First-principles data

At the DFT-r2SCAN level, InMoZr2 (P4/mmm) shows a volume of 20.5 Å3/atom.

According to DFT-r2SCAN, Ag5Au3 (Cmmm) has a volume of 17.4 Å3/atom.

At the r²SCAN+rVV10 level, BeK4P2 (R-3m) shows a volume of 31.6 Å3/atom. In experiments on it, the volume is 32.36 Å³/atom (diffraction).

At the DFT-r2SCAN level, ordered ZnGe0.5Si0.5As2 (I-4) shows a volume of 22.0 Å3/atom.

According to DFT-r2SCAN, Ag3Pd (I4/mmm) has a volume of 16.6 Å3/atom.

At the optB86b-vdW level, K3BrCl2 (P-3m1) shows a volume of 32.0 Å3/atom.

At the DFT-r2SCAN level, Be2Ca3Ge4 (C2/m) shows a volume of 20.2 Å3/atom.

According to DFT-r2SCAN, Pd4Ge (P-1) has a volume of 14.9 Å3/atom.

According to r²SCAN+U, FeMnYO5 (Pbam) has a volume of 11.1 Å3/atom.

At the DFT-r2SCAN level, InAu2Mg3 (P-3m1) shows a volume of 18.9 Å3/atom.

At the DFT-r2SCAN level, Ti4C3N (R-3m) shows a volume of 10.0 Å3/atom.

According to r²SCAN+U, CrLaTeO6 (P-31c) has a volume of 13.4 Å3/atom.

At the DFT-r2SCAN level, PdHfMg (P4/nmm) shows a volume of 18.4 Å3/atom.

According to DFT-r2SCAN, NiSrO3 (P63mc) has a volume of 12.0 Å3/atom.

At the DFT-r2SCAN level, Pd3Ti2 (Cmcm) shows a volume of 15.4 Å3/atom. Experimentally, Pd3Ti2 (Cmcm) has a volume of 15.33 Å³/atom (diffraction).

At the DFT-r2SCAN level, GaMg2AgS4 (Pmn21) shows a volume of 22.2 Å3/atom.

At the DFT-r2SCAN level, CrNi6Ga (P4/mmm) shows a volume of 11.0 Å3/atom.

According to DFT-r2SCAN, HgNa2F6 (Pnnm) has a volume of 14.7 Å3/atom.

At the DFT-r2SCAN level, Ga4Co3Li (Pmmm) shows a volume of 12.1 Å3/atom.

According to B3LYP, zinc-blende CdTe (F-43m) has a volume of 37.3 Å3/atom. When CdTe (F-43m) is measured, the volume is 34.01 Å³/atom (diffraction).

At the DFT-r2SCAN level, Fe12SiB5 (Immm) shows a volume of 9.7 Å3/atom.

At the DFT-r2SCAN level, Nb2Ba3O7 (I4/mmm) shows a volume of 15.1 Å3/atom.

According to DFT-r2SCAN, Ta4Cu2O11 (C2/c) has a volume of 12.3 Å3/atom.

According to r²SCAN+rVV10, CuNaSe2 (Pnnm) has a volume of 22.0 Å3/atom.

At the DFT-r2SCAN level, ordered Mg0.125Zn0.875Se (C2) shows a volume of 23.1 Å3/atom.

At the DFT-r2SCAN level, RuGdSb2 (P4/nmm) shows a volume of 23.4 Å3/atom.

According to DFT-r2SCAN, GaAs has a volume of 22.7 Å3/atom. Measurements on it find a volume of 22.59 Å³/atom (diffraction).

According to DFT-r2SCAN, GaNiV2 (Immm) has a volume of 12.8 Å3/atom.

According to DFT-r2SCAN, BiSn4In (C2/m) has a volume of 28.4 Å3/atom.

At the DFT-HSE06 level, Li2Ge2O5 (Ccc2) shows a volume of 12.6 Å3/atom.

According to DFT-r2SCAN, Ba3Si2As4 (C2/c) has a volume of 30.7 Å3/atom. As measured, it has a volume of 30.00 Å³/atom (diffraction).

At the r²SCAN+U level, ordered Ba0.5Sr0.5MnO3 (P63/mmc) shows a volume of 12.2 Å3/atom.